DFT results

Formula; Space group; System; Functional; Static dielectric constant ε_0; lab value
rock-salt NaBr; Fm-3m; +3% uniaxial strain along [001], other dimensions held; PBEsol+D3(BJ); 6.3; unstrained NaBr (Fm-3m): static permittivity 6.4